Computed values

* B2 RuAl: GGA-PBE V/N 14 Å^3/atom; vs experiment: volume 13.39 Å³/atom (diffraction)
* Li4Br3Cl (Pm-3m): PET-OMat-S+D3(BJ) (machine-learned potential) V/N 19 Å^3/atom
* ZrWSi4 (Amm2): GGA-PBE ρ 6.943 g/cc, average nearest-neighbor distance 2.595 Å, a 3.909 Å, lattice parameter b 3.478 Å, unit cell dimension c 13.63 Å, mean distance d_avg of the 10 nearest atoms from the Zr site 2.804 Å
* LuNiO3 (Pnma): PBE+U V/N 11 Å^3/atom; vs experiment: LuNiO3 (P21/c): volume 10.31 Å³/atom (diffraction)
* Ni3Sn4 (C2/m), +1% uniaxial strain along [010]: GGA-PBE d_max from Ni to its first coordination shell 2.770 Å, mean transverse normal strain -0.330 %
* GaBAsSb (Pmm2): r²SCAN+D3(BJ) (remark: doubtful) DOS near EF (about ±0.2 eV) 0.034 states/eV per atom
* Cd2SnGeO6 (R3), at 8 GPa: r²SCAN computed bandgap energy 1.6 eV
* ilmenite-type ZnTiO3 (R-3), -2.4% biaxial strain in the (11-20) plane: GGA-PBEsol V/N 10 Å^3/atom
* FeNiB (Ima2), +2.4% uniaxial strain along [010]: GGA-PBEsol magnetization M 0.7 Bohr magnetons per atom
* ordered Mg0.5Zn0.5Se (P3m1), uniaxially strained by +2.25% along [0001]: PBEsol+D3 V/N 24 Å^3/atom
* AlB2N3 (Cmc21), at 4 GPa: optB88-vdW computed minimum direct energy gap 4.675 eV
* ordered Ge0.75Si0.25 (P-4m2): GGA-PBEsol V/N 22 Å^3/atom
* Cu2ScGaO4 (P-3m1): RPBE C33 357.8 GPa, C44 20.64 GPa, Poisson's ratio (Voigt–Reuss–Hill average) 0.341, longitudinal wave velocity of the polycrystalline aggregate 6.073 km s⁻¹, transverse elastic wave velocity in the polycrystal 2.983 km s⁻¹, elastic Debye temperature θD 427.4 K
* BiGeSbTe4 (I-4m2), same cell size and shape as InGeSbTe4: r²SCAN computed bandgap energy 0.0 eV; vs experiment: unstrained BiGeSbTe4 (trigonal, R-3m): band gap 0.2 eV
* Sn2Ge5Si (Pm), +4.5% uniaxial strain along [100]: PET-OMAD-S (machine-learned potential) strain energy per atom 12.07 meV per atom, uniaxial stress (+ tensile, − compressive) 3.409 GPa
* Nb2MoVO8 (Pm), uniaxially strained by -1% along [100]: BLYP DOS near EF (about ±0.4 eV) 0.526 states/eV per atom, spin polarization ratio near the Fermi energy 18.78 %, highest spin magnetic moment among all atomic sites 1.128 Bohr magnetons
* ilmenite CdSnO3 (R-3), biaxially strained by +4.5% in the (11-20) plane: PET-MAD-S 1.6 (machine-learned potential) V/N 14 Å^3/atom
* HfSiO4 (P-6m2), biaxially strained by -2% in the (10-10) plane: GGA-PBEsol lowest q = 0 optical phonon frequency ν_opt (minus sign if imaginary) -79.40 cm-1, relative permittivity εr (electronic contribution, averaged over directions) 2.266, direction-averaged n(0) 1.506; vs experiment: unstrained HfSiO4 (phase not stated): electronic permittivity 3.8
* cubic perovskite NaTaO3: LDA (remark: doubtful) lowest q = 0 optical phonon frequency ν_opt (minus sign if imaginary) -69.91 cm-1
* ordered ZnSe0.75Te0.25 (Pmm2): PBEsol+D3(BJ) (remark: doubtful: it includes the strain energy of another functional's geometry) enthalpy of formation -0.5 eV atom⁻¹
* cubic CdS (F-43m): GGA-PBE V/N 26 Å^3/atom; vs experiment: volume 24.81 Å³/atom (diffraction)
* Zn2Mn3O8 (C2/m): PBE+U V/N 11 Å^3/atom
* MgCdGeSiO6 (R3), biaxially strained by -3% in the (0001) plane: PET-MAD-S 1.6 (machine-learned potential) strain energy per atom 28.83 meV per atom, mean in-plane stress (negative in compression) -15.86 GPa
* Sr2TiNbO6 (P4/mmm): GGA-PBE DOS near EF (about ±0.2 eV) 0.191 states/eV per atom
* In2Ga2Se3Te (P3m1): MACE-MPA-0+D3(BJ) (machine-learned potential) V/N 28 Å^3/atom
* PbTiO2Se (P4/mmm): HSE (remark: doubtful: the step to a band edge, which was taken from another method's bands, may not hold here) computed minimum direct energy gap 0.584 eV
* Ga8As5Sb3 (Cm), +1% uniaxial strain along [001]: GGA-PBE d_max from As to its first coordination shell 2.567 Å, mean transverse normal strain -0.216 %
* Re3VS5Se3 (P3m1): optB86b-vdW DOS near EF (about ±0.4 eV) 0.759 states/eV per atom, highest spin magnetic moment among all atomic sites 0.001 Bohr magnetons
* ordered GaAs0.5Sb0.5 (R3m), same cell size and shape as Ga2PSb: GGA-PBEsol average nearest-neighbor distance 2.472 Å, mean distance d_avg of the 4 nearest atoms from the As site 2.457 Å
* MoCr3O8 (Cmmm), at 6 GPa: SevenNet-0 (machine-learned potential) V/N 10 Å^3/atom
* HfZrTiN3 (P3m1), uniaxially strained by +1.6% along [11-20]: GGA-PBEsol mean transverse normal strain -0.415 %
* cubic Na2WO4, biaxially strained by +2.4% in the (001) plane: LDA computed minimum direct energy gap 4.552 eV